First-principles data

DFT (PBEsol) gives Ag2NaIrH6 (Fm-3m) a cell volume per atom of 10 Å³/atom.
r2SCAN meta-GGA gives Co2HfSi2 (I4/mmm) (+1% biaxial strain in the (110) plane) a cell volume per atom of 13 Å³/atom.
optPBE-vdW predicts that MgHg2Zn3O6 (P3m1) has a cell volume per atom of 14 Å³/atom.
PET-OMAD-S (machine-learned potential) gives TiTa2B4 (Immm) a cell volume per atom of 10 Å³/atom.
BEEF-vdW predicts that In3Ga2As4Sb (R3m) has a cell volume per atom of 29 Å³/atom.
Experimentally, Mn4N (Pm-3m) at ambient pressure has a volume of 11.57 Å³/atom (diffraction). r2SCAN meta-GGA gives antiperovskite Mn4N (Pm-3m) (at 3 GPa) a cell volume per atom of 12 Å³/atom.
Experiment gives Lu2Si2O7 (C2/m) at ambient pressure a volume of 12.51 Å³/atom (293 K, diffraction). r2SCAN+rVV10 gives thortveitite-type lutetium pyrosilicate (external pressure of 12 GPa) a cell volume per atom of 12 Å³/atom.
r2SCAN+rVV10 gives Ge5SnS5Te (P3m1) (under biaxial strain of -3.6% in the (0001) plane) (remark: doubtful: it relaxed to a cell whose proportions differ from the given one's by over 8%) a cell volume per atom of 24 Å³/atom.
LAK gives PdAgO2 (Pmmm) (under biaxial strain of +1% in the (001) plane) a cell volume per atom of 15 Å³/atom.
r2SCAN meta-GGA gives Sc2SnSe2S2 (Cm) a cell volume per atom of 25 Å³/atom.
optPBE-vdW gives Ba2Br5 (Ibam) (under biaxial strain of -2.25% in the (001) plane) a cell volume per atom of 33 Å³/atom.
EAM (force field) predicts that Fe2CoPt2Ni (P4mm) has a cell volume per atom of 12 Å³/atom.